{"formula": "InGaSTe", "sg": "Pmn21", "case": "uniaxially strained by -1.5% along [100]", "xc": "GGA-PBEsol", "longest Te–X distance (X = first-shell neighbor) [Å]": 2.680, "average transverse strain [%]": 0.634}
{"formula": "Ga7P4Sb3", "sg": "Cm", "case": "Cm order with 57% unlike pairs", "xc": "PBE+D4", "remark": "doubtful: it includes the strain energy of another functional's geometry", "ΔE relative to the Cm ordered structure (52% unlike pairs) [meV/atom]": -7.646}
{"formula": "YMnSb", "sg": "Pnma", "xc": "GGA-PBE", "highest spin magnetic moment among all atomic sites [Bohr magnetons]": 3.260}
{"formula": "Nb3ReS4Se4", "sg": "P3m1", "case": "under an applied pressure of 4 GPa", "xc": "GFN1-xTB (tight binding)", "average DOS within approximately ±0.4 eV of the Fermi level [states/eV per atom]": 0.950}
{"formula": "Al3GaO6", "sg": "R3", "xc": "optB88-vdW", "calculated VBM–CBM gap [eV]": 4.60, "experiment": "Al3GaO6 (alloy, R-3c): band gap = 7.88 eV (film, XPS energy-loss onset)"}
{"formula": "NaInFe4O8", "sg": "F-43m", "xc": "GGA-PBEsol", "remark": "not the ground state; doubtful", "highest spin magnetic moment among all atomic sites [Bohr magnetons]": 3.613}
{"formula": "1T-titanium diselenide", "sg": "P-3m1", "case": "+1.6% (0001) biaxial strain, out-of-plane dimension fixed", "xc": "DFT-LDA", "remark": "without LO-TO splitting", "highest optical phonon frequency at Γ [cm⁻¹]": 292}
{"formula": "CaHfMoO6", "sg": "P312", "xc": "GGA-PBEsol", "average volume per atom [Å^3/atom]": 13.2}
{"formula": "Li2AuCl3", "sg": "P-3m1", "xc": "GGA-PBE", "heat of formation [eV/atom]": -1.13}
{"formula": "cubic BaSnO3", "sg": "Pm-3m", "case": "started as P4mm", "xc": "GGA-PBEsol", "density [g/cm3]": 7.153, "⟨dNN⟩ [Å]": 2.237, "unit-cell parameter a [Å]": 4.133, "shortest Sn nearest-neighbor distance [Å]": 2.066, "experiment": "density = 7.23 g/cm³ (calculated from lattice parameter), a = 4.117 Å (cubic)"}
{"formula": "AgTlTe", "sg": "Pnma", "xc": "MACE-MPA-0 (machine-learned potential)", "Voigt–Reuss–Hill shear modulus [GPa]": 8.35, "Young's modulus E in the Hill approximation [GPa]": 22.98, "polycrystalline Poisson's ratio ν (Hill average)": 0.376, "polycrystalline P-wave velocity [km s⁻¹]": 2.256, "polycrystalline transverse sound velocity [km s⁻¹]": 1.004, "elastic Debye temperature θD [K]": 109.3}
{"formula": "HfTeF2", "sg": "P4/mmm", "xc": "RPBE", "Voigt–Reuss–Hill shear modulus [GPa]": 36.83, "Young's modulus E in the Hill approximation [GPa]": 94.65, "single-crystal elastic constant C11 [GPa]": 187.3, "single-crystal elastic constant C12 [GPa]": 9.65, "single-crystal elastic constant C13 [GPa]": 10.70, "single-crystal elastic constant C33 [GPa]": 225.9}
{"formula": "InSbTe3", "sg": "Cm", "case": "under an applied pressure of 1 GPa", "xc": "PBE+D3(BJ)", "density [g/cm3]": 6.894, "⟨dNN⟩ [Å]": 2.966, "average In-site bond length (5 nearest neighbors) [Å]": 3.019}
{"formula": "Hg2STe", "sg": "P-4m2", "xc": "LAK", "remark": "without LO-TO splitting", "highest optical phonon frequency at Γ [cm⁻¹]": 191}
{"formula": "2H-germanium", "case": "+2.4% (10-10) biaxial strain", "xc": "r²SCAN", "average volume per atom [Å^3/atom]": 23.7, "experiment": "unstrained Ge (Fd-3m): volume = 22.63 Å³/atom (298 K, diffraction)"}
{"formula": "IrNiCuAl3", "sg": "Cmcm", "xc": "r²SCAN+rVV10", "heat of formation [eV/atom]": -0.47}
{"formula": "GeSi3C3Sn", "sg": "P3m1", "case": "under an applied pressure of 3 GPa", "xc": "rev-vdW-DF2", "average DOS within approximately ±0.4 eV of the Fermi level [states/eV per atom]": 0.158}
{"formula": "α-Sn", "sg": "Fd-3m", "xc": "AM05", "average volume per atom [Å^3/atom]": 35.3, "experiment": "volume = 34.19 Å³/atom (diffraction)"}
{"formula": "hcp platinum", "xc": "GGA-PBEsol", "remark": "without LO-TO splitting", "highest optical phonon frequency at Γ [cm⁻¹]": 183}
{"formula": "W3MoGeSi7", "sg": "Cm", "case": "+1.2% (001) biaxial strain", "xc": "GGA-PBEsol", "average DOS within approximately ±0.4 eV of the Fermi level [states/eV per atom]": 0.156, "strain energy per atom [meV/atom]": 6.068, "half-trace of the in-plane stress tensor (compression negative) [GPa]": 5.980}
{"formula": "Al2BN3", "sg": "P3m1", "case": "under an applied pressure of 6 GPa", "xc": "mBJ", "calculated minimum vertical band gap [eV]": 5.747}
{"formula": "Y2TaNbO8", "sg": "P2", "case": "uniaxially strained by -1.5% along [010]", "xc": "SevenNet-0 (machine-learned potential)", "average volume per atom [Å^3/atom]": 12.6}
{"formula": "ZrPtS4", "sg": "P2/m", "case": "uniaxially strained by -4.5% along [010]", "xc": "GW (G0W0@PBE)", "calculated minimum vertical band gap [eV]": 1.253}
{"formula": "rock-salt lithium iodide", "xc": "GW (G0W0@PBE)", "calculated minimum vertical band gap [eV]": 5.937, "experiment": "band gap = 5.9 eV"}
{"formula": "B4N3P", "sg": "Cm", "case": "-1.5% (001) biaxial strain", "xc": "GGA-PBEsol", "average electron effective mass [m_0]": 0.43}
{"formula": "monoclinic indium monoselenide", "case": "uniaxially strained by +1.5% along [010]", "xc": "PBE+D3(BJ)", "strain energy per atom [meV/atom]": 0.923, "axial stress under uniaxial loading (tensile positive) [GPa]": 0.759}
{"formula": "wurtzite AlSb", "sg": "P63mc", "case": "+0.75% biaxial strain in the (0001) plane", "xc": "MS2", "calculated minimum vertical band gap [eV]": 1.337, "experiment": "AlSb (F-43m): smallest direct gap = 2.22 eV (single crystal, 300 K, p-type, electroreflectance)"}
{"formula": "Ba2Mn2Sb3Bi", "sg": "Immm", "case": "+1.5% (001) biaxial strain", "xc": "PET-OMat-S (machine-learned potential)", "strain energy per atom [meV/atom]": 2.587, "half-trace of the in-plane stress tensor (compression negative) [GPa]": 0.874}
{"formula": "WNbCrN3", "sg": "Imm2", "xc": "DFT-LDA", "remark": "doubtful: it includes the strain energy of another functional's geometry", "heat of formation [eV/atom]": -0.81}
{"formula": "LiAgCl2", "sg": "I41/amd", "xc": "PET-MAD-S 1.6 (machine-learned potential)", "lowest ω_opt(Γ) (< 0 if imaginary) [cm⁻¹]": 29.34}
{"formula": "Pb2SnSeTe2", "sg": "Imm2", "case": "-0.8% (010) biaxial strain", "xc": "r²SCAN", "longest Sn–X distance (X = first-shell neighbor) [Å]": 3.189, "perpendicular strain ε⊥ along the (010) normal [%]": 0.098}
{"formula": "Li2NiAs2", "sg": "Cmcm", "xc": "PET-OMat-S (machine-learned potential)", "B0 [GPa]": 49}